1. MgZnRh4O8 [F-43m]: HSE06@PBE theoretical E_gap 2.58 eV
2. B2 SiCo(110) slab, 17.7 Å film: WC theoretical E_gap 0.00 eV
3. bismuth sulphide, nanosheet: HSE06@PBE theoretical E_gap 2.05 eV
4. monoclinic BiSb3Se2Te4 [Pm], nanosheet, 1 layer: HSE06@PBE theoretical E_gap 1.05 eV
5. orthorhombic ferrous disulfide(001) slab, 5.1 Å film: HSE06 hybrid DFT (remark: doubtful: the k-mesh, or the interpolation on it, may be too coarse) theoretical E_gap 0.21 eV
6. monoclinic Mg4PdZn(100) slab [C2/m], 10.1 Å film: DFT (PBE) theoretical E_gap 0.00 eV
7. Cd3SSeTe [Cm]: PBE+D3 theoretical E_gap 0.54 eV
8. rock-salt GaN [Fm-3m]: HSE06 hybrid DFT theoretical E_gap 1.88 eV; vs observed: GaN (P63mc): band gap = 3.44 eV (direct)
9. SC16 aluminium arsenide(001) slab, 13.9 Å film: HSE06@PBE theoretical E_gap 1.73 eV; vs observed: bulk AlAs (F-43m): band gap = 2.15 eV (300 K)
10. ordered AlTe0.5Se0.5, nanosheet: r2SCAN meta-GGA theoretical E_gap 2.10 eV
11. BaH2 [Pnma], (010) surface, 6.2 Å film: PBE0 theoretical E_gap 3.96 eV
12. monoclinic ordered InSe0.75S0.25 [C2/m]: HSE06@PBE theoretical E_gap 1.18 eV
13. monoclinic ordered Sb2Se1.5Te1.5 [Cm]: HSE06@PBE theoretical E_gap 0.22 eV; vs observed: Sb2Se1.5Te1.5 (alloy): optical gap = 0.09 eV (optical properties)
14. B4N3P [R-3m], sheet, 2 layers: HSE06@PBE theoretical E_gap 4.04 eV
15. In3Sb3Se2STe6, sheet: HSE06 hybrid DFT theoretical E_gap 1.03 eV
16. zinc-blende Si0.5Ge0.5: GW (G0W0 from PBE) theoretical E_gap 1.01 eV; vs observed: Si0.5Ge0.5 (alloy, amorphous): optical gap = 1.43 eV (film, hydrogenated a-Si,Ge:H, about 50 at.% Ge, magnetron sputtered, Tauc plot)
17. Mg3ZnS4 [P-1]: DFT (PBEsol) (remark: doubtful: it relaxed to a cell whose proportions differ from the given one's by over 8%) theoretical E_gap 1.66 eV
18. rhombohedral ordered In0.5Ga0.5S0.5Se0.5 [R3m], nanosheet, 2 layers: HSE06@PBE theoretical E_gap 1.92 eV
19. monoclinic ordered In0.2Ga0.8P(010) slab [Cm], 5.8 Å film: DFT (PBEsol) theoretical E_gap 0.36 eV
20. orthorhombic In2GaSb3 [Imm2]: PBE+D3 theoretical E_gap 0.00 eV
21. orthorhombic ordered Cd0.5Hg0.5S(100) slab [Pca21], 7.2 Å film: HSE06@PBE theoretical E_gap 2.16 eV
22. Bi2Te3 [R-3m], sheet, 2 layers: HSE06+D3(BJ) theoretical E_gap 0.88 eV; vs observed: Bi2Te3 (R-3m): band gap = 0.1 eV (film, 2 layers, Scanning tunnelling spectroscopy)
23. tetragonal V5B2Si [I4/mcm]: DFT-LDA theoretical E_gap 0.00 eV
24. tetragonal Sr4Pd8As4BiSbP2 [I4mm]: DFT (PBEsol) theoretical E_gap 0.00 eV
25. monoclinic ordered MoSe1.25S0.75 [Cm], nanosheet, 2 layers: PBE+D3(BJ) theoretical E_gap 1.12 eV
26. monoclinic ordered Al0.75Ga0.25P(010) slab [Cm], 7.7 Å film: DFT (PBEsol) theoretical E_gap 1.79 eV
27. triclinic ordered Ge0.5Sn0.25Si0.25O2 [P1]: PBE0 theoretical E_gap 5.58 eV
28. Au2Ag, (0001) film, about 14 Å thick ({111} on the underlying cubic axes), with Pd for the outermost Au: r2SCAN meta-GGA theoretical E_gap 0.00 eV
29. monoclinic ordered NbAs1.5P0.5(010) slab [Cm], 5.0 Å film: HSE06 hybrid DFT theoretical E_gap 0.00 eV
30. RbInTe2, (101)-oriented film, about 8 Å thick, with Au for the outermost Rb: HSEsol theoretical E_gap 1.85 eV
31. BaSrF2Cl2 [Imma]: PBE+D3(BJ) theoretical E_gap 5.69 eV
32. monoclinic ordered Mg0.5Zn0.5Cl2 [P2/m], nanosheet, 2 layers: PBE+D3(BJ) theoretical E_gap 4.47 eV